Simulation summary

At the r2SCAN level, Pt2Zn in Fd-3m shows a density of states within about 0.2 eV of the Fermi level of 0.873 states/eV per atom.
According to PBEsol, CoPtPdSi3 in P4mm has a density of states within about 0.2 eV of the Fermi level of 0.516 states/eV per atom.
According to PBEsol, Sr2FeZnO6 in Fm-3m (at p = 9 GPa) has a density of states within about 0.2 eV of the Fermi level of 0.466 states/eV per atom, a spin polarisation near the Fermi level of -63.01 % and a largest spin moment on one atom of 2.285 μB.
According to HSE06, Cu3AsSe4 in I-42m has a density of states within about 0.2 eV of the Fermi level of 0.057 states/eV per atom.
According to PBEsol, UGe2 in Cmmm (biaxial ε_∥ = +4.5%, (100) plane) has a density of states within about 0.2 eV of the Fermi level of 1.768 states/eV per atom, a spin polarisation near the Fermi level of 65.38 %, a largest spin moment on one atom of 1.615 μB, an energy relative to the unstrained cell of 31.76 meV/atom and a mean in-plane stress, positive in tension of 5.516 GPa. In the lab, unstrained UGe2 (orthorhombic, Cmmm) shows an ordered moment of 1.5 μB (single crystal, for U).
According to r2SCAN, VFe3 in I4/mmm (fixed VPt3 cell) (remark: doubtful) has a density of states within about 0.2 eV of the Fermi level of 1.163 states/eV per atom, a mean Fermi velocity of 2.447 10⁵ m/s, a spin polarisation near the Fermi level of -54.59 %, an elastic constant C11 of -92.55 GPa, an elastic constant C12 of 90.96 GPa and an elastic constant C13 of 104.0 GPa.
At the TM level, Sc4PtAg2Ga in R-3m shows a density of states within about 0.2 eV of the Fermi level of 0.769 states/eV per atom.
At the PBEsol level, Au2In4Sn in I4mm shows a density of states within about 0.2 eV of the Fermi level of 0.424 states/eV per atom.
According to r2SCAN, TiNb4 in I4/m (at p = 1.5 GPa) has a density of states within about 0.2 eV of the Fermi level of 1.477 states/eV per atom.
According to PBEsol, In2GaAs3 in I4/mmm has a density of states within about 0.2 eV of the Fermi level of 0.528 states/eV per atom.
According to vdW-DF3-opt2, V3B2 in P4/mbm (biaxial ε_∥ = +0.8%, (001) plane) has a density of states within about 0.2 eV of the Fermi level of 0.386 states/eV per atom, an energy relative to the unstrained cell of 2.224 meV/atom and a mean in-plane stress, positive in tension of 4.424 GPa.
At the HSE06 level, half-Heusler MgPtSn shows a density of states within about 0.2 eV of the Fermi level of 0.366 states/eV per atom, a mean Fermi velocity of 11.37 10⁵ m/s, a shear modulus (Hill average) of 34.52 GPa, a Young's modulus (Hill average) of 93.03 GPa, an elastic constant C11 of 145.9 GPa and an elastic constant C12 of 79.39 GPa.
According to PBEsol, Y5ScAl2O2 in Amm2 has a density of states within about 0.2 eV of the Fermi level of 0.744 states/eV per atom.
According to PBEsol, MoRhCu4 in F-43m has a density of states within about 0.2 eV of the Fermi level of 0.804 states/eV per atom.
According to r2SCAN, AgRhSi2 in P21/m has a density of states within about 0.2 eV of the Fermi level of 0.256 states/eV per atom.
According to vdW-DF-C09, BaSrRh2O6 in P3m1 has a density of states within about 0.2 eV of the Fermi level of 0.571 states/eV per atom.
At the HSE06 level, Nb2Ru5 in R-3m (on the lattice of Mo2Ru5) shows a density of states within about 0.2 eV of the Fermi level of 0.967 states/eV per atom.
At the rSCAN level, tetragonal Pt2Si (+2% [110] uniaxial strain) shows a density of states within about 0.2 eV of the Fermi level of 0.307 states/eV per atom and a mean Fermi velocity of 8.879 10⁵ m/s.
According to MS0, Hf2Co2Zn in P4/mbm has a density of states within about 0.2 eV of the Fermi level of 0.875 states/eV per atom.
At the TPSS level, FeSi-type CrSi (biaxial ε_∥ = +1.5%, (110) plane) (remark: doubtful: the average over energy may be far from the value at the Fermi level itself, and can even change the other way) shows a density of states within about 0.2 eV of the Fermi level of 1.071 states/eV per atom.
According to SCAN+rVV10, cubic CaNbO3 has a density of states within about 0.2 eV of the Fermi level of 0.235 states/eV per atom.
According to PBEsol+SOC, TiBrI2 in Ama2 (+3% [010] uniaxial strain) (remark: doubtful: the k-mesh, or the interpolation on it, may be too coarse) has a density of states within about 0.2 eV of the Fermi level of 1.185 states/eV per atom and a largest spin moment on one atom of 0.443 μB.
At the WC level, Pt2NiAl4 in R-3m shows a density of states within about 0.2 eV of the Fermi level of 0.407 states/eV per atom.
At the r2SCAN level, PbSnZn2Te4 in C2/m (fixed CdSnZn2Te4 cell) shows a density of states within about 0.2 eV of the Fermi level of 0.236 states/eV per atom.
According to r2SCAN+D3(BJ), RbAuF4 in P4/mmm (at p = 5 GPa) has a density of states within about 0.2 eV of the Fermi level of 0.148 states/eV per atom.
According to PBEsol, Ti2CrSi6 in C222 has a density of states within about 0.2 eV of the Fermi level of 0.357 states/eV per atom.
According to r2SCAN, HfRhCoGa in F-43m (sheared by +3.6% between the [110] and [001] axes) has a density of states within about 0.2 eV of the Fermi level of 0.281 states/eV per atom, a mean Fermi velocity of 4.936 10⁵ m/s, a spin polarisation near the Fermi level of 89.44 % and a largest spin moment on one atom of 1.186 μB.
At the PBEsol level, H-phase Ti2SC shows a density of states within about 0.2 eV of the Fermi level of 0.244 states/eV per atom.
At the HSE06 level, Pb4SiGe3 in Pmm2 shows a density of states within about 0.2 eV of the Fermi level of 0.364 states/eV per atom.
At the r2SCAN level, Lu5BiS4 in Immm shows a density of states within about 0.2 eV of the Fermi level of 0.393 states/eV per atom.
At the PBEsol level, TiZr3SiGe in P-6m2 shows a density of states within about 0.2 eV of the Fermi level of 0.364 states/eV per atom.
At the PBEsol level, NiAs-type ScTe in P63/mmc (-2.4% uniaxial strain along [11-20]) shows a density of states within about 0.2 eV of the Fermi level of 0.821 states/eV per atom, a mean Fermi velocity of 3.154 10⁵ m/s and a uniaxial stress, positive in tension of -1.706 GPa.